Simulation summary

Task: estimate the PBE result for C14 Laves phase TiFe2 in P63/mmc, No. 194 (+3.6% uniaxial strain parallel to [0001]) (remark: doubtful).
Answer: lattice constant a 4.723 Å, lattice constant c 8.032 Å, density 6.830 g/cm³, mean distance to the nearest neighbour 2.498 Å, shortest distance from Fe to its first shell of neighbours 2.335 Å and longest distance from Fe to its first shell of neighbours 2.436 Å
Experiment gives unstrained TiFe2 (P63/mmc) a = 4.8, c = 7.78 Å.

Task: estimate the PBE+D3(BJ) result for Hf3 Te8 Ti1 in P2/m, No. 10 ((001)-plane biaxial strain: +0.75%).
Answer: lattice constant a 6.710 Å, lattice constant b 3.864 Å, lattice constant c 12.91 Å, density 7.957 g/cm³, mean distance to the nearest neighbour 2.833 Å and shortest distance from Ti to its first shell of neighbours 2.787 Å

Q: What does PBE+D3(BJ) give for Mo1 Se1 Te1 in R3m, No. 160?
A: The lattice constant a is 3.390 Å, the lattice constant c is 19.69 Å, the density is 7.688 g/cm³ and the mean distance to the nearest neighbour is 2.594 Å.

Q: What does r2SCAN give for Ge1 Sb2 Sn1 Te5 in Cm, No. 8?
A: The lattice constant a is 13.87 Å, the lattice constant b is 6.177 Å, the lattice constant c is 9.803 Å, the density is 5.991 g/cm³, the mean distance to the nearest neighbour is 2.870 Å and the β of the conventional cell is 134.9 °.
In experiments on Ge1 Sb2 Sn1 Te5 (trigonal, P-3m1), the density is 6.46 g/cm³ (X-ray density).

Q: What does PBEsol give for N6 Ta5 in P63/mcm, No. 193 ((0001)-plane biaxial strain: +2%)?
A: The lattice constant a is 5.275 Å, the lattice constant c is 10.22 Å, the density is 13.34 g/cm³, the mean distance to the nearest neighbour is 2.151 Å, the shortest distance from N to its first shell of neighbours is 2.138 Å and the longest distance from N to its first shell of neighbours is 2.204 Å.
Experimentally, unstrained N6 Ta5 (hexagonal, P63/mcm) has a = 5.213, c = 10.426 Å.

Q: What does PBE give for Ge1 O2 Si1 Sr6 in Pmma, No. 51?
A: The lattice constant a is 10.17 Å, the lattice constant b is 7.165 Å, the lattice constant c is 7.204 Å, the density is 4.164 g/cm³, the mean distance to the nearest neighbour is 2.689 Å and the shortest distance from Ge to its first shell of neighbours is 3.165 Å.

Task: estimate the rev-vdW-DF2 result for ZrMoS4 in P2/m.
Answer: lattice constant a 5.774 Å, lattice constant b 3.401 Å, lattice constant c 5.913 Å, density 4.510 g/cm³, mean distance to the nearest neighbour 2.465 Å and β of the conventional cell 90.23 °

Task: estimate the rev-vdW-DF2 result for Mn2AsCl in P4mm (-1.2% biaxial strain in the (001) plane).
Answer: lattice constant a 3.856 Å, lattice constant c 5.411 Å, density 4.546 g/cm³, mean distance to the nearest neighbour 2.422 Å, shortest distance from As to its first shell of neighbours 2.448 Å and longest distance from As to its first shell of neighbours 2.448 Å

Task: estimate the PBEsol result for Ni1 Pt1 Si4 in R-3m, No. 166 (under an applied pressure of 2 GPa).
Answer: lattice constant a 3.951 Å, lattice constant c 19.26 Å, density 7.004 g/cm³, mean distance to the nearest neighbour 2.358 Å and mean distance from the Pt site to its 8 nearest neighbours 2.467 Å

Q: What does PBE give for Al1 N4 Sc3 in C2/m, No. 12?
A: The lattice constant a is 10.34 Å, the lattice constant b is 3.123 Å, the lattice constant c is 5.434 Å, the density is 4.179 g/cm³, the mean distance to the nearest neighbour is 2.177 Å and the β of the conventional cell is 99.52 °.

Task: estimate the PBEsol result for TaNbN2 in P-6.
Answer: lattice constant a 5.190 Å, lattice constant c 5.785 Å, density 11.14 g/cm³ and mean distance to the nearest neighbour 2.073 Å

Task: estimate the PBE result for O9 Ru2 Sr3 Ti1 in Cmmm, No. 65.
Answer: lattice constant a 5.585 Å, lattice constant b 16.77 Å, lattice constant c 3.964 Å, density 5.876 g/cm³, mean distance to the nearest neighbour 2.130 Å and shortest distance from Ru to its first shell of neighbours 1.978 Å

Task: estimate the PBE result for Na2ScTe2F in Cmmm.
Answer: lattice constant a 8.262 Å, lattice constant b 8.621 Å, lattice constant c 4.383 Å, density 3.884 g/cm³ and mean distance to the nearest neighbour 2.613 Å

Task: estimate the PBE result for Ba2 Mn1 O6 Sn1 in P-3m1, No. 164 (+1% uniaxial strain parallel to [0001]).
Answer: lattice constant a 5.891 Å, lattice constant c 5.326 Å, density 5.647 g/cm³, mean distance to the nearest neighbour 2.140 Å, shortest distance from Sn to its first shell of neighbours 2.112 Å and longest distance from Sn to its first shell of neighbours 2.112 Å

Q: What does PBEsol give for Fe1 O4 Ti1 in C222, No. 21?
A: The lattice constant a is 5.217 Å, the lattice constant b is 9.495 Å, the lattice constant c is 5.217 Å, the density is 4.310 g/cm³, the mean distance to the nearest neighbour is 1.885 Å and the shortest distance from Ti to its first shell of neighbours is 1.908 Å.

Q: What does PBE give for In2 Mn1 Rh1 in Fm-3m, No. 225 (under an applied pressure of 3 GPa)?
A: The lattice constant a is 6.483 Å, the density is 9.446 g/cm³ and the mean distance to the nearest neighbour is 2.807 Å.

Task: estimate the PBE+D3(BJ) result for 1T-HfS2 ((0001)-plane biaxial strain: -3.6%).
Answer: lattice constant a 3.469 Å, lattice constant c 5.824 Å, density 6.639 g/cm³, mean distance to the nearest neighbour 2.509 Å, shortest distance from Hf to its first shell of neighbours 2.509 Å and longest distance from Hf to its first shell of neighbours 2.509 Å
Experimentally, unstrained HfS2 (1T, P-3m1) has a = 3.63 Å. Experimentally, unstrained HfS2 (P-3m1) has a density of 6.18 g/cm³ (pycnometry).

Task: estimate the r2SCAN result for O9 Pb3 Ti1 Zr2 in Cmmm, No. 65 (under an applied pressure of 6 GPa).
Answer: lattice constant a 5.735 Å, lattice constant b 17.28 Å, lattice constant c 4.029 Å, density 8.283 g/cm³, mean distance to the nearest neighbour 2.102 Å and shortest distance from O to its first shell of neighbours 1.929 Å

Q: What does PBEsol give for Al1 N3 Sc1 Y1 in P2/c, No. 13 (under an applied pressure of 15 GPa)?
A: The lattice constant a is 7.593 Å, the lattice constant b is 6.199 Å, the lattice constant c is 5.403 Å, the density is 5.299 g/cm³, the mean distance to the nearest neighbour is 2.123 Å and the shortest distance from Al to its first shell of neighbours is 2.026 Å.

Task: estimate the PBE result for 3C-SiC in F-43m.
Answer: lattice constant a 4.386 Å, density 3.156 g/cm³, mean distance to the nearest neighbour 1.899 Å, shortest distance from C to its first shell of neighbours 1.899 Å and longest distance from C to its first shell of neighbours 1.899 Å
In the lab, SiC (F-43m) shows a = 4.358 Å (β) and a density of 3.22 g/cm³ (3C, 300 K).

Task: estimate the rVV10 result for Re1 Se8 W3 in P-6m2, No. 187 (under an applied pressure of 4.5 GPa).
Answer: lattice constant a 3.297 Å, lattice constant c 25.19 Å, density 9.588 g/cm³ and mean distance to the nearest neighbour 2.554 Å

Q: What does PBEsol give for Cu5 Ni1 in P-3m1, No. 164?
A: The lattice constant a is 2.507 Å, the lattice constant c is 12.28 Å, the density is 9.348 g/cm³ and the mean distance to the nearest neighbour is 2.493 Å.

Task: estimate the PBE+D3(BJ) result for Sn3SSe5 in P3m1 (-2% biaxial strain in the (0001) plane).
Answer: lattice constant a 3.736 Å, lattice constant c 18.28 Å, density 5.884 g/cm³, mean distance to the nearest neighbour 2.681 Å, shortest distance from Se to its first shell of neighbours 2.699 Å and longest distance from Se to its first shell of neighbours 2.704 Å

Q: What does PBEsol give for Co3 Fe2 Ni3 in P4mm, No. 99 (-2.25% uniaxial strain parallel to [110])?
A: The lattice constant a is 3.442 Å, the lattice constant c is 7.059 Å, the density is 9.225 g/cm³, the mean distance to the nearest neighbour is 2.410 Å, the shortest distance from Fe to its first shell of neighbours is 2.410 Å and the longest distance from Fe to its first shell of neighbours is 2.483 Å.